According to PET-OMat-S (machine-learned potential), tausonite (TiSrO$_3$) (under biaxial strain of +3% in the (001) plane, other dimensions fixed) has an energy relative to the unstrained cell of 25.52 meV/atom and a mean in-plane stress, positive in tension of 10.23 GPa.
According to DFT (PBEsol), Ti$_2$CO$_2$ (I$\bar{4}$m2) (uniaxial [100] strain of +2%) (remark: without LO-TO splitting) has a top optical phonon of 715 cm-1.
According to DFT (PBEsol), intermetallic TaCu (P4/mmm) has a volume of 14.4 Å³/atom.
According to SevenNet-l3i5 (machine-learned potential), Cd3MgSn2O8 (Pm) (remark: without LO-TO splitting) has a top optical phonon of 584 cm-1.
According to PBE+SOC, Ti3Pt3GeSi2 (P-62m) (remark: doubtful: it includes the strain energy of another functional's geometry) has an energy of formation of -0.87 eV/atom.
According to Stillinger-Weber (force field), CdHg2STe2 (P3m1) has a volume of 30.6 Å³/atom.
According to DFT (PBE), Sr$_2$N (strontium nitride) (R$\bar{3}$m) (using the Ca$_2$N cell parameters) has a resistivity times mean free path, ρλ (in the basal plane) of 22.65 10⁻¹⁶ Ω m² and a resistivity times mean free path, ρλ (along c) of 81.94 10⁻¹⁶ Ω m².
According to DFT (r2SCAN), brannerite-type CdV2O6 (C2/m) (remark: doubtful: it includes the strain energy of another functional's geometry) has an energy of formation of -2.29 eV/atom.
At the GFN1-xTB (tight binding) level, ordered Sn$_{0.125}$Si$_{0.375}$Ge$_{0.5}$ (Amm2) (remark: without LO-TO splitting) shows a top optical phonon of 338 cm-1.
At the PET-OMat-S (machine-learned potential) level, FeCoPt$_2$B$_2$ (iron cobalt platinum boride) (Fmm2) shows an energy of formation of -0.03 eV/atom.
Measurements on unstrained Na3As (P63/mmc) find a volume of 25.17 Å³/atom (diffraction). According to optB88-vdW, Na$_3$As (sodium arsenide) (Fm$\bar{3}$m) (uniaxial [110] strain of -1%) has a volume of 22.5 Å³/atom.
At the DFT (PBE) level, CuGaAsBr (I212121) (-2.25% uniaxial strain along [100]) shows an energy relative to the unstrained cell of 1.345 meV/atom and a uniaxial stress, positive in tension of -0.739 GPa.
At the DFT (r2SCAN) level, Hf2TiO6 (P-3m1) (at 5 GPa) shows a theoretical smallest direct gap of 2.397 eV.
At the MACE-MPA-0 (machine-learned potential) level, HfTaCSi (R3m) shows a bulk modulus of 154 GPa.
At the DFT (LDA) level, TiIrO$_4$ (titanium iridium oxide) (Cmmm) (uniaxial [001] strain of +1.5%) shows a volume of 10.3 Å³/atom.
According to DFT (PBEsol), intermetallic Fe$_4$Co$_5$Pt (Cmmm) (uniaxial [001] strain of -0.5%) has a volume of 11.5 Å³/atom.
At the DFT (PBE) level, TiCoPtAl (Pmmm) (-2.4% biaxial strain in the (001) plane) shows a net moment of 0.22 μB/atom.
At the DFT (PBEsol) level, Na4MgAu (I422) shows a density of states within about 0.2 eV of the Fermi level of 0.398 states/eV per atom.
At the DFT (PBEsol) level, ordered Ni$_3$Ga$_{0.5}$Al$_{0.5}$ (P4/mmm) (under 3 GPa) (remark: doubtful: the average over energy may be far from the value at the Fermi level itself, and can even change the other way) shows a density of states within about 0.2 eV of the Fermi level of 0.902 states/eV per atom.
At the DFT (PBEsol) level, ordered Hf$_{0.125}$Ti$_{0.875}$Si (Pm) (-1.5% (001) biaxial strain) shows a volume of 14.6 Å³/atom.
At the DFT (PBE) level, Y$_2$ScAlO$_6$ (yttrium scandium aluminum oxide) (P$\bar{6}$m2) (-0.5% (0001) biaxial strain) shows a theoretical band gap of 3.12 eV.
At the DFT (PBEsol) level, ordered Na$_{0.5}$Li$_{0.5}$S (P6$_3$/mmc) (uniaxial [1$\bar{1}$00] strain of +1.6%) shows a hole mass (harmonic mean over directions) of 0.680 m_e, an energy relative to the unstrained cell of 0.603 meV/atom and a uniaxial stress, positive in tension of 0.684 GPa.
According to DFT (PBEsol), intermetallic AlCu (P$\bar{6}$m2) (ε = +2% along [1$\bar{1}$00], all other strain components zero) has a mean distance to the nearest neighbour of 2.581 Å, a shortest distance from Al to its first shell of neighbours of 2.581 Å and a longest distance from Al to its first shell of neighbours of 2.800 Å.
At the PET-OMat-S (machine-learned potential) level, a two-dimensional (2D) nanosheet of Ge$_2$MoCrTe$_6$ (in-plane uniaxial ε = +2%, ⊥ shortest lattice translation) shows an energy relative to the unstrained cell of 2.336 meV/atom and a uniaxial stress, positive in tension of 0.895 N/m.
At the DFT (PBEsol) level, TaSi$_4$Ge$_5$ (I$\bar{4}$m2) shows a density of states within about 0.2 eV of the Fermi level of 0.440 states/eV per atom.
According to PET-OMat-S (machine-learned potential), PbCaVO$_4$ (lead calcium vanadium oxide) (I4mm) has a bulk modulus of 116 GPa.
When TaBiBa2O6 (R-3) is measured, the band gap is 3.2 eV (film, 40 nm, optical absorption). At the PBE0@PBE level, rhombohedral TaBiBa$_2$O$_6$ (under biaxial strain of +3% in the (10$\bar{1}$0) plane, other dimensions fixed) shows a theoretical smallest direct gap of 4.414 eV.
According to DFT (PBE), GeSbCl (P3m1) has an energy of formation of -0.09 eV/atom.
At the vdW-DF-cx level, intermetallic YPb$_3$ (Pm$\bar{3}$m) (remark: doubtful) shows a mean Fermi velocity of 6.437 10⁵ m/s.
When FeSi (P213) is measured, a = 4.49 Å (cubic) and the density is 6.1 g/cm³ (cubic, 298 K). At the DFT (PBE) level, ε-FeSi shows a lattice constant a of 4.448 Å, a density of 6.335 g/cm³, a mean distance to the nearest neighbour of 2.275 Å and a shortest distance from Fe to another atom of 2.275 Å.
At the LDA+U level, cubic PbTiO3 (Pm-3m) (started as Pmmm) shows an energy relative to the Pm-3m structure of 0.00 meV/atom.
According to DFT (PBE), intermetallic TiRuPb (P$\bar{6}$2m) (under 2 GPa) has a density of states within about 0.2 eV of the Fermi level of 0.663 states/eV per atom.